First-principles data

Task: estimate the r2SCAN meta-GGA result for the tantalum vanadium iron phosphide TaV3Fe4P4 in Pm.
Answer: near-Fermi-level density of states (DOS, window half-width ≈ 0.4 eV) 0.591 states/eV per atom and formation energy referenced to the Pnma phases of VFeP and TaFeP 4.782 meV atom⁻¹

Q: What does r2SCAN meta-GGA give for Fe3Pt2Ni7 intermetallic in P-4m2?
A: The near-Fermi-level density of states (DOS, window half-width ≈ 0.4 eV) is 0.642 states/eV per atom, the spin polarization P close to the Fermi level is -54.46 % and the highest spin moment of any atom is 3.350 Bohr magnetons.

Task: estimate the r2SCAN meta-GGA result for In2B2As3Sb(0 1 0) in Cm (9.3 Å film).
Answer: specific surface energy 0.28 J/m²

Task: estimate the DFT (PBEsol) result for the (010) surface of Nb2IrPdSi2 in Pmc21 (14.6 Å film).
Answer: specific surface energy 2.96 J/m²

Task: estimate the DFT-LDA result for ordered Sr0.25Ca0.75Au2Al in Imm2 (remark: doubtful: it includes the strain energy of another functional's geometry).
Answer: formation energy referenced to the P63/mmc phases of CaAu2Al and SrAu2Al 16.63 meV atom⁻¹

Task: estimate the HSE06 hybrid DFT result for Fe5Al8 intermetallic in I-43m (remark: doubtful).
Answer: heat of formation -0.11 eV atom⁻¹

Q: What does r2SCAN meta-GGA give for a neutral Al vacancy defect (Vac_Al) (next to 3 N) in Al5N4As in Cm (30-atom cell, from the pure elements)?
A: The defect formation enthalpy ΔHf is 4.82 eV.

Q: What does SevenNet-0 (machine-learned potential) give for TiCo7Ni intermetallic in Imm2?
A: The incompressibility is 140 GPa.

Task: estimate the r2SCAN+D3(BJ) result for a neutral Te vacancy (3-fold site) in TeAs2 in P-3m1 (63-atom cell, Te-rich) (remark: doubtful).
Answer: defect formation enthalpy ΔHf 1.48 eV

Q: What does DFT-LDA give for a neutral Te vacancy defect (Vac_Te) (site 3 of 3) in ordered Hf0.5Zr0.5S1.25Te0.75 in P1 (24-atom cell)?
A: The near-Fermi-level density of states (DOS, window half-width ≈ 0.4 eV) is 0.345 states/eV per atom.

Q: What does HSE06 hybrid DFT give for a Ni-for-Cr substitution (Ni_Cr) in CrSbSe3 in Pnma (1 in 8)?
A: The computed widest band gap in the vicinity of the Fermi level is 0.590 eV, the computed highest occupied to lowest unoccupied eigenvalue gap is 0.256 eV, the total spin moment ms of the cell is 22 Bohr magnetons and the highest spin moment of any atom is 3.163 Bohr magnetons.
As measured, undoped CrSbSe3 (Pnma) has a band gap of 0.7 eV (polycrystal, resistivity against temperature).

Task: estimate the HSE06 hybrid DFT result for the (010) surface of RbGeF2Cl in P21/m (9.0 Å film).
Answer: ionization potential (IP) 6.53 eV

Task: estimate the DFT (PBEsol) result for a neutral Sn vacancy defect (Vac_Sn) (next to 2 Au, 3 Cu, 1 In and 3 Sn) in Au2Cu3InSn6 intermetallic in Cm (36-atom cell, from the pure elements).
Answer: defect formation enthalpy ΔHf 0.33 eV

Q: What does TASK give for Mn2Ga intermetallic in I4/mmm?
A: The computed band-gap energy is 0.00 eV.
In experiments on Mn2Ga (tetragonal DO22, I4/mmm), the band gap is 0 eV (a metal, no gap).

Q: What does DFT (PBEsol) give for the (11-20) surface of Cu3Sn in P63/mmc (13.7 Å film)?
A: The specific surface energy is 1.20 J/m².

Task: estimate the HSE06 hybrid DFT result for the (001) surface of ZnAs2 in P21/c (11.7 Å film).
Answer: electron affinity χ 4.62 eV

Q: What does DFT (PBEsol) give for the (0001) surface plane of PtPd3Cu3 intermetallic in R-3 (8.7 Å film)?
A: The near-Fermi-level density of states (DOS, window half-width ≈ 0.2 eV) is 1.056 states/eV per atom.

Q: What does r2SCAN meta-GGA give for the (1 1 0) surface plane of MoFe2Al intermetallic in Fm-3m (6.1 Å film) (remark: not the ground state; doubtful: it includes the strain energy of another functional's geometry)?
A: The specific surface energy is 2.51 J/m².

Q: What does PBEsol+D3 give for ordered NaSbSe0.5S1.5 in Pm (remark: doubtful: it includes the strain energy of another functional's geometry)?
A: The formation energy referenced to the R-3m phases of NaSbSe2 and NaSbS2 is 30.52 meV atom⁻¹.

Task: estimate the vdW-DF result for the tungsten indium oxide WInO4 in P21/c.
Answer: near-Fermi-level density of states (DOS, window half-width ≈ 0.4 eV) 0.392 states/eV per atom

Q: What does HSE06 hybrid DFT give for a S-for-O substitution (S_O) (site 4 of 9) in yttrium zirconium oxide YZr4O9 in P1 (11.1% S)?
A: The near-Fermi-level density of states (DOS, window half-width ≈ 0.4 eV) is 0.183 states/eV per atom.

Q: What does r2SCAN+D4 give for a neutral Cs vacancy defect (Vac_Cs) (site 2 of 3) in ordered Cs1.5Rb0.5Te in P-4m2 (24-atom cell, from the pure elements)?
A: The defect formation enthalpy ΔHf is 2.87 eV.

Task: estimate the MACE-MPA-0 (machine-learned potential) result for Ca2Sr6NiPd intermetallic in Amm2.
Answer: vt (polycrystal) 1.881 km/s and θD^el 176.8 K

Task: estimate the HSE06 hybrid DFT result for the (11-20) surface of LiMgH3 in R-3 (7.4 Å film).
Answer: geometric slab thickness excluding atomic radii 6.710 Å and smallest interatomic separation 1.833 Å

Task: estimate the HSE06 hybrid DFT result for a neutral O vacancy defect (Vac_O) in TlSbO3 in R-3 (30-atom cell, from the pure elements) (remark: doubtful: it includes the strain energy of another functional's geometry).
Answer: defect formation enthalpy ΔHf 3.72 eV

Task: estimate the DFT (PBEsol) result for a neutral Ru vacancy defect (Vac_Ru) in ruthenium germanide Ru3Ge7 in Im-3m (40-atom cell).
Answer: near-Fermi-level density of states (DOS, window half-width ≈ 0.4 eV) 0.321 states/eV per atom

Q: What does DFT-LDA give for the (1 0 0) surface plane of Nb3Rh7 intermetallic in C2/m (6.9 Å film)?
A: The work function Φ is 4.27 eV.

Task: estimate the HSE06 hybrid DFT result for a neutral O vacancy defect (Vac_O) (site 3 of 7) in BaCrP2O7 in P-1 (44-atom cell, from the pure elements).
Answer: defect formation enthalpy ΔHf 4.23 eV

Q: What does PET-OMAD-S+D3(BJ) (machine-learned potential) give for In2GaP2As in Cm?
A: The G_VRH is 31.38 GPa, the isotropic Young's modulus in the Voigt–Reuss–Hill (VRH) scheme is 81.80 GPa, the νH is 0.303, the Vickers hardness predicted by an empirical model is 4.738 GPa, the vL (polycrystal) is 4.670 km/s and the vt (polycrystal) is 2.481 km/s.

Q: What does r2SCAN meta-GGA give for a Nb-for-Pd substitution (Nb_Pd) in Pd2In3 intermetallic in P-3m1 (5.56% Nb)?
A: The cell parameter a is 4.571 Å, the unit-cell parameter c is 5.578 Å, the average distance from the dopant site to its 11 nearest neighbors is 2.934 Å and the lattice volume change on a per-atom basis is 1.067 %.

Q: What does HISS give for the (11-20) surface of InBiO2 in R-3m (8.4 Å film)?
A: The computed band-gap energy is 0.00 eV.

Q: What does HISS give for the silver antimonide AgSb3 in R-3m?
A: The near-Fermi-level density of states (DOS, window half-width ≈ 0.4 eV) is 0.415 states/eV per atom.